Calculated properties

DFT-PBE predicts that SnC7 (P-43m) has a calculated smallest direct gap of 1.460 eV.

SevenNet-l3i5 (machine-learned potential) gives CsPbCl2Br (P4/mmm) (-2% uniaxial strain along [100]) (remark: without LO-TO splitting) a highest phonon wavenumber at q = 0 (without LO–TO splitting) of 131 1/cm.

MEAM (force field) predicts that FeCoNi (P3m1) (remark: without LO-TO splitting) has a highest phonon wavenumber at q = 0 (without LO–TO splitting) of 279 1/cm.

PBE0@PBE gives a nanosheet of aluminum nitride an EA of 1.83 eV.

PET-MAD-S 1.6 (machine-learned potential) gives In2Ga2P3As (Pmm2) a volume of 23.5 Å³ per atom.

rigid-ion Morse (force field) gives wurtzite MgO (P63mc) (-1.5% biaxial strain in the (11-20) plane) a lowest zone-center optical phonon frequency (negative if imaginary) of 161.4 1/cm.

revPBE gives BaPbTiSnO6 (Imm2) a calculated electronic band gap of 2.51 eV.

rVV10 gives yttrium niobate (P-4m2) (at 4 GPa) (remark: doubtful) an electron effective mass m* of 0.62 mₑ.

DFT-PBE gives SiGe (Ama2) (sheared by +1.5% between the [001] and [010] axes) a lowest zone-center optical phonon frequency (negative if imaginary) of 68.10 1/cm.

DFT-PBE predicts that CdZn5O6 (P3m1) has a volume of 13.1 Å³ per atom.

vdW-DF2 predicts that CuSbBr4 (P2/m) (remark: doubtful) has an electron effective mass m* of 0.55 mₑ.

DFT-r2SCAN gives Ba2RuCrO6 (I4/mmm) a maximum local spin moment of 2.700 μB.

PW91 predicts that ScInN2 (Fd-3m) has a hole effective mass (harmonic mean over directions) of 0.644 mₑ.

SevenNet-0+D3(BJ) (machine-learned potential) gives hafnium pentatelluride (Cmcm) (+1% (010) biaxial strain) a ΔE vs. the undeformed cell of 1.333 meV/atom and a mean in-plane stress σ_∥ (positive = tensile) of 0.661 GPa.

DFT-PBE predicts that TiV (Pmmn) has a density of states within about 0.2 eV of the Fermi energy of 1.366 states/eV per atom.

DFT-PBEsol gives fcc Ir (Fm-3m) a density of states within about 0.2 eV of the Fermi energy of 0.917 states/eV per atom, a Fermi-surface average of v_F of 7.899 10⁵ m/s, a G_VRH of 243.9 GPa, a Hill Young's modulus E_H of 604.2 GPa, an elastic modulus C11 of 643.3 GPa and an elastic modulus C12 of 256.1 GPa. Experimentally, Ir (Fm-3m) has a shear modulus of 210 GPa (fcc, 298 K, annealed), a Young's modulus of 530 GPa (fcc, approximate), a C11 of 580 GPa (single crystal, 300 K) and a C12 of 242 GPa (single crystal, 300 K).

DFT-PBE gives hexagonal molybdenum phosphide a volume of 14.5 Å³ per atom. Experimentally, it has a volume of 14.35 Å³/atom (diffraction).

DFT-PBEsol gives PtPdGeSi (Pmn21) a density of 10.88 g/cc, an average nearest-neighbour interatomic distance of 2.466 angstrom, a lattice constant a of 3.568 angstrom, a cell parameter along the b axis of 5.672 angstrom, a c-axis length of 6.066 angstrom and an average nearest-neighbor distance at the 10-coordinate Pd site of 2.694 angstrom.

DFT-HSE06 predicts that Hf3S4Se2 (P-3m1) ((0001) biaxial strain, ε_∥ = +2%, ε_⊥ = 0) has a calculated smallest direct gap of 1.858 eV.

DFT-HSE06 predicts that Al4Sb3As (Amm2) ((001) biaxial strain, ε_∥ = +1.6%, ε_⊥ = 0) has a calculated electronic band gap of 0.87 eV.

DFT-PBEsol predicts that Rb2ZnNiCl6 (P-3m1) has a magnetic moment of 0.20 μB/atom.

DFT-PBEsol predicts that CoNiTe2 (R-3m) has a density of 8.850 g/cc, an average nearest-neighbour interatomic distance of 2.583 angstrom, a lattice constant a of 3.652 angstrom, a c-axis length of 18.17 angstrom and an average nearest-neighbor distance at the 6-coordinate Co site of 2.570 angstrom.

HSE06@PBE gives Na5LiS6 (Amm2) (-1.5% (001) biaxial strain) a calculated electronic band gap of 1.67 eV.

DFT (LDA) gives Co7Si4 (P-6m2) (nonmagnetic calculation) a calculated electronic band gap of 0.00 eV.